DFT-PBE gives Ta2O5 (I4/mmm) (at 5 GPa) a volume of 18.6 Å^3/atom. In experiments on Ta2O5 (Pmmm) at ambient pressure, the volume is 12.73 Å³/atom (diffraction). DFT-PBE gives low quartz (SiO$_{2}$) (+2% uniaxial strain along [1-100]) a unit-cell edge length a of 5.097 Å, a unit-cell parameter c of 5.497 Å, a mass density of 2.446 g cm⁻³, an average distance from each atom to its closest neighbor of 1.626 Å, a distance from silicon to the closest atom in its first coordination shell of 1.626 Å and a distance from silicon to the furthest atom in its first coordination sphere of 1.629 Å. As measured, unstrained SiO2 (α-quartz (low quartz), P3121) has a density of 2.65 g/cm³. As measured, unstrained SiO2 (α-quartz, P3221) has a = 4.914, c = 5.405 Å. DFT-HSE06 predicts that an ultrathin sheet of GeSb$_{2}$Te$_{4}$ (-2% biaxial strain in its plane) has a calculated bandgap of 0.67 eV. GFN1-xTB (tight binding) predicts that Ga$_{4}$NAs$_{3}$ (R3m, no. 160) has a volume of 21.1 Å^3/atom. DFT-HSE06 predicts that an ultrathin sheet of BiScSe$_{2}$Te (remark: doubtful) has an ionization potential of 5.30 eV. DFT-r2SCAN predicts that ordered Ta$_{0.5}$Nb$_{2.5}$Mo$_{3}$Al$_{2}$ (C2, no. 5) has a distance from tantalum to the closest atom in its first coordination shell of 2.552 Å and a distance from tantalum to the furthest atom in its first coordination sphere of 3.137 Å. DFT-PBEsol predicts that GeSSe (Imma, no. 74) (remark: doubtful: it includes the strain energy of another functional's geometry) has an E$_{form}$ of -0.23 eV/atom. DFT-PBEsol predicts that HfLi$_{8}$O$_{6}$ (R$\bar{3}$, no. 148) (+1% biaxial strain in the (0001) plane) (remark: doubtful) has an effective mass of electrons of 1.53 mₑ. DFT-r2SCAN gives La-123 (Cu$_{3}$LaBa$_{2}$O$_{7}$) (at 2.5 GPa) (remark: doubtful) an electronic density of states near the Fermi level (within about 0.4 eV) of 0.280 states/eV per atom. DFT-PBEsol predicts that LuRh3B (Pm-3m) has an electronic density of states near the Fermi level (within about 0.2 eV) of 0.669 states/eV per atom. DFT-PBEsol gives an ultrathin sheet of CdBr$_{2}$ an ionization potential of 7.19 eV. GFN1-xTB (tight binding) predicts that ordered W$_{0.5}$Mo$_{0.5}$SSe (P3m1, no. 156) has a volume of 18.1 Å^3/atom. DFT-PBEsol predicts that BiFeZr$_{2}$Te$_{2}$ (P$\bar{4}$m2, no. 115) has an E$_{form}$ of -0.47 eV/atom. PET-OMAD-S+D3(BJ) (machine-learned potential) predicts that GeTi3O8 (Immm) has a volume of 10.0 Å^3/atom. DFT-PBEsol gives ordered Na$_{0.5}$K$_{0.5}$NbO$_{3}$ (R3, no. 146) an E$_{form}$ of -2.59 eV/atom. SevenNet-l3i5 (machine-learned potential) predicts that rhombohedral Sb (R$\bar{3}$m, no. 166) has a volume of 32.1 Å^3/atom. Measurements on it find a volume of 29.99 Å³/atom (78 K, diffraction). revPBE gives ordered Sn$_{0.5}$Si$_{0.5}$O$_{2}$ (I$\bar{4}$, no. 82) a volume of 18.1 Å^3/atom. DFT-PBE gives In3AsSb2 (Cm) (P1 order with 50% unlike pairs) an E$_{form}$ of -0.15 eV/atom. DFT-PBEsol predicts that AlTaO4 (C2/m) (-3.6% biaxial strain in the (001) plane, other dimensions held) has a hole conductivity effective mass (directional harmonic mean) of 2.381 mₑ and a mean in-plane stress σ$_{∥}$ (positive = tensile) of -19.99 GPa. DFT-PBE gives rock-salt GaN (Fm$\bar{3}$m, no. 225) a calculated bandgap of 0.40 eV. In the lab, GaN (hexagonal, P63mc) shows a band gap of 3.36 eV (300 K). DFT-PBE predicts that Ni$_{5}$Mo$_{3}$B$_{2}$ (P4/mbm, no. 127) has a largest on-site spin moment of 0.000 Bohr magnetons. GFN1-xTB (tight binding) gives In3GaN3As (P3m1) a volume of 17.9 Å^3/atom. DFT-PBEsol predicts that HgCs$_{2}$Se (Fm$\bar{3}$m, no. 225) has a B$_{0}$ of 16 GPa. DFT-PBE predicts that SrCsI$_{3}$ (Pm$\bar{3}$m, no. 221) has a B$_{0}$ of 13 GPa. PBE0@PBE predicts that ordered Sn$_{0.75}$Ge$_{0.25}$O$_{2}$ (C2/m, no. 12) (-2.4% uniaxial strain along [010]) has a calculated smallest valence-to-conduction band gap at the same k-point of 3.619 eV. MACE-MPA-0 (machine-learned potential) gives Mg2H2GeO5 (Imm2) a volume of 12.8 Å^3/atom. PW91 gives an ultrathin sheet of InTe (remark: without LO-TO splitting) a top zone-centre optical mode of 196 1/cm. r2SCANh+D4 predicts that ordered Mg$_{0.625}$Zn$_{0.375}$O (R3m, no. 160) (-2.25% biaxial strain in the (0001) plane) has a calculated bandgap of 4.15 eV. DFT-r2SCAN gives MoHfN$_{2}$ (P$\bar{3}$m1, no. 164) (remark: doubtful) an electronic density of states near the Fermi level (within about 0.2 eV) of 0.278 states/eV per atom. revPBE gives Al$_{3}$AsSb$_{2}$ (Imm2, no. 44) an effective mass of electrons of 0.10 mₑ. DFT-PBEsol predicts that Ti$_{2}$ZrBa$_{3}$O$_{9}$ (P4/mmm, no. 123) (-3% biaxial strain in the (100) plane) has an effective mass of electrons of 0.62 mₑ. MACE-MPA-0+D3(BJ) (machine-learned potential) gives Sn$_{3}$ZrS$_{8}$ (C2/m, no. 12) (+0.5% uniaxial strain along [010]) a volume of 22.2 Å^3/atom.